First-principles data

## Hf2ZrCr2N5 (space group I4/mmm), on the lattice of Hf2ZrTi2N5
GGA-PBE results
net magnetization: 0.5 Bohr magnetons per atom

## hexagonal Na3Ag3NiO4 (space group P63mc, #186)
r²SCAN results
net magnetization: 0.0 Bohr magnetons per atom

## rhombohedral Li4Fe3CoO8 (space group R-3m, #166), ε_[0001] = +1%, uniaxial
r²SCAN results
net magnetization: 0.9 Bohr magnetons per atom

## cubic AuNi2Sn (space group Fm-3m, #225), with the lattice vectors of PdNi2Sn
GGA-PBEsol results
net magnetization: 0.0 Bohr magnetons per atom

## tetragonal Li2VOF3 (space group P41, #76)
r²SCAN results
net magnetization: 0.3 Bohr magnetons per atom

## orthorhombic ScMnCo (space group Imma, #74), [010]–[001] shear strain: +2.25%
GGA-PBEsol results
remark: not the ground state
net magnetization: 0.4 Bohr magnetons per atom

## tetragonal BaCoPtSn2 (space group P4/nmm, #129)
GGA-PBE results
net magnetization: 0.1 Bohr magnetons per atom

## orthorhombic MnCoPtPd (space group Pmmm, #47)
LDA results
net magnetization: 1.2 Bohr magnetons per atom

## L12 Pd3Fe, +2.4% (001) biaxial strain
GGA-PBEsol results
net magnetization: 1.1 Bohr magnetons per atom
observed: unstrained Pd3Fe (Pm-3m): net moment = 1.1 μB/atom (reduced to 0 K, by magnetic induction measurements)

## tetragonal manganese thiogallate (MnGa2S4) (space group I-4, #82), AFM, alternating (101) planes
HSE06 results
net magnetization: 0.0 Bohr magnetons per atom

## isoferroplatinum (Pt3Fe)
r²SCAN results
remark: not the ground state
net magnetization: 1.2 Bohr magnetons per atom
observed: Fe0.25Pt0.75 (alloy, Fm-3m): saturation moment per atom = 0.94 μB (4.2 K, magnetization)

## monoclinic Rb4MnNi2O6 (space group C2/m, #12)
r²SCAN results
net magnetization: 0.4 Bohr magnetons per atom

## tetragonal LiMnNi4O8 (space group I-4m2, #119)
PBE+U results
net magnetization: 0.6 Bohr magnetons per atom

## Rb3NaV2O7 (space group C2221)
PBE+U results
net magnetization: 0.0 Bohr magnetons per atom

## cubic iron palladium (FePd) (space group Pm-3m, #221)
LDA results
remark: not the ground state
net magnetization: 1.7 Bohr magnetons per atom
observed: FePd (disordered fcc, Fm-3m): saturation moment per atom = 1.5 μB (298 K, atomically disordered)

## Heusler Ni2MnIn
GGA-PBE results
net magnetization: 1.1 Bohr magnetons per atom
observed: saturation moment per atom = 1.143 μB (low-temperature magnetization)

## trigonal CoPtCu (space group P3m1, #156), -1.6% (0001) biaxial strain
LAK results
net magnetization: 0.7 Bohr magnetons per atom

## FeNi2ZnAl2 (space group Pm)
GGA-PBE results
net magnetization: 0.1 Bohr magnetons per atom

## cubic MnZn4 (space group Im-3m, #229), ε_[001] = +2%, uniaxial
revTPSS results
remark: not the ground state
net magnetization: 0.0 Bohr magnetons per atom

## tetragonal MnFe4 (space group I4/mmm, #139)
WC results
remark: doubtful
net magnetization: 1.4 Bohr magnetons per atom

## VSe2, sheet
rVV10 results
net magnetization: 0.3 Bohr magnetons per atom

## tetragonal IrMn (space group P4/mmm, #123), ε_[110] = +3%, uniaxial
LDA results
remark: doubtful
net magnetization: 0.4 Bohr magnetons per atom

## tetragonal HfV3O8 (space group P-4m2, #115)
AM05 results
net magnetization: 0.2 Bohr magnetons per atom

## D03-ordered triiron aluminide
r2SCAN+rVV10 results
net magnetization: 1.8 Bohr magnetons per atom
observed: saturation moment per atom = 1.3 μB

## Ni9Al2Ge (space group P4/mmm), +1.5% biaxial strain in the (100) plane
r²SCAN results
net magnetization: 0.2 Bohr magnetons per atom

## Pd2Ni5 (space group R-3m), spins alternating (11-20) planes
GGA-PBEsol results
net magnetization: 0.0 Bohr magnetons per atom

## tetragonal Sr2MnN2F2 (space group I4/mmm, #139), P = 10 GPa
GGA-PBE results
net magnetization: 0.2 Bohr magnetons per atom

## spinel zinc thiochromite (space group Fd-3m, #227), (001) in-plane biaxial strain of -2.4%, no out-of-plane cell relaxation
GGA-PBE results
net magnetization: 0.9 Bohr magnetons per atom
observed: unstrained ZnCr2S4 (Fd-3m): saturation moment per atom = 0.8571 μB (single crystal, in a saturating field, 1.5 K, pulsed-field magnetisation)

## Mn2Ni4ZnGe (space group C2/m), +2.4% uniaxial strain along [001], other dimensions held
GGA-PBEsol results
net magnetization: 1.0 Bohr magnetons per atom

## monoclinic nickel chloride (NiCl2) (space group C2/m, #12)
rVV10 results
remark: not the ground state
net magnetization: 0.0 Bohr magnetons per atom

## VSSe, nanosheet
GGA-PBE results
net magnetization: 0.2 Bohr magnetons per atom

## monoclinic HfNbV2O8 (space group P2, #3), magnetic ordering: ferromagnetic
optB86b-vdW results
net magnetization: 0.2 Bohr magnetons per atom